Calculations on Sn substituting for Ga in Cr6GaGe in Pm-3 (1 in 4) with HSE06 yield a D(E) averaged from about 0.4 eV below to about 0.4 eV above E$_{F}$ of 0.555 states/eV per atom. With HSE06, we obtain for a neutral missing Ti atom (V$_{\mathrm{Ti}}$) (site 2 of 2) in triclinic HfTi$_{2}$N$_{3}$ in P$\bar{1}$, no. 2 (24-atom cell) a D(E) averaged from about 0.4 eV below to about 0.4 eV above E$_{F}$ of 0.270 states/eV per atom. Calculations on Ni replacing Cu (Ni$_{\mathrm{Cu}}$) (14-fold site) in monoclinic WRuCu$_{2}$Al$_{6}$ in C2, no. 5 (1 in 6) with HSEsol yield a D(E) averaged from about 0.4 eV below to about 0.4 eV above E$_{F}$ of 0.336 states/eV per atom. With BEEF-vdW, we obtain for Co substituting for Pt (site 2 of 3) in PtNiAl3 in P3m1 (1 in 12) a D(E) averaged from about 0.4 eV below to about 0.4 eV above E$_{F}$ of 0.260 states/eV per atom. With MS1, we obtain for orthorhombic TiW$_{2}$NbO$_{8}$ in Cmmm, no. 65 a D(E) averaged from about 0.4 eV below to about 0.4 eV above E$_{F}$ of 0.388 states/eV per atom. Calculations on tetragonal La$_{4}$Al$_{3}$FeC$_{4}$N$_{4}$ in I$\bar{4}$2m, no. 121 with PBEsol yield a D(E) averaged from about 0.4 eV below to about 0.4 eV above E$_{F}$ of 0.349 states/eV per atom, an electron spin polarization in an energy window around E$_{F}$ of -39.91 % and a highest spin moment of any atom of 1.435 μB. With WC, we obtain for a neutral V vacancy in VHf2TaC4 in R-3m (32-atom cell) a D(E) averaged from about 0.4 eV below to about 0.4 eV above E$_{F}$ of 0.316 states/eV per atom. Experiment gives CoPd (alloy, Fm-3m) an ordered moment of 2 μB (for Co, neutron diffuse scattering). With TASK, we obtain for CoPd in P-6m2 a D(E) averaged from about 0.4 eV below to about 0.4 eV above E$_{F}$ of 0.870 states/eV per atom, an electron spin polarization in an energy window around E$_{F}$ of -73.83 % and a highest spin moment of any atom of 2.105 μB. Calculations on a neutral missing Al atom (V$_{\mathrm{Al}}$) in orthorhombic Nb$_{8}$Al in Fmmm, no. 69 (36-atom cell) with PBEsol yield a D(E) averaged from about 0.4 eV below to about 0.4 eV above E$_{F}$ of 1.103 states/eV per atom. Calculations on Hf3Zr3PdSb2 in P31m with r2SCAN+rVV10 yield a D(E) averaged from about 0.4 eV below to about 0.4 eV above E$_{F}$ of 0.609 states/eV per atom. With r2SCAN, we obtain for monoclinic Co$_{4}$PdNi$_{3}$ in C2/m, no. 12 a D(E) averaged from about 0.4 eV below to about 0.4 eV above E$_{F}$ of 0.955 states/eV per atom, an electron spin polarization in an energy window around E$_{F}$ of -71.66 % and a highest spin moment of any atom of 2.028 μB. Calculations on Li replacing Au (Li$_{\mathrm{Au}}$) (site 1 of 3) in tetragonal Ca$_{2}$MgAu$_{4}$Ga$_{3}$ in P$\bar{4}$m2, no. 115 (1 in 16) with PBEsol yield a D(E) averaged from about 0.4 eV below to about 0.4 eV above E$_{F}$ of 0.469 states/eV per atom. With r2SCAN, we obtain for monoclinic Hf$_{2}$Nb$_{3}$TiC$_{6}$ in C2/m, no. 12 a D(E) averaged from about 0.4 eV below to about 0.4 eV above E$_{F}$ of 0.295 states/eV per atom. Calculations on Be replacing Al (Be$_{\mathrm{Al}}$) in NiAs-type AlAs (1 in 18) with SCAN+rVV10 yield a D(E) averaged from about 0.4 eV below to about 0.4 eV above E$_{F}$ of 0.240 states/eV per atom. With HSEsol, we obtain for a neutral missing Pd atom (V$_{\mathrm{Pd}}$) in cubic SrPd$_{4}$Ag in F$\bar{4}$3m, no. 216 (24-atom cell) a D(E) averaged from about 0.4 eV below to about 0.4 eV above E$_{F}$ of 0.494 states/eV per atom. Calculations on cubic WPdNi$_{4}$ in F$\bar{4}$3m, no. 216 with PBEsol yield a D(E) averaged from about 0.4 eV below to about 0.4 eV above E$_{F}$ of 0.833 states/eV per atom.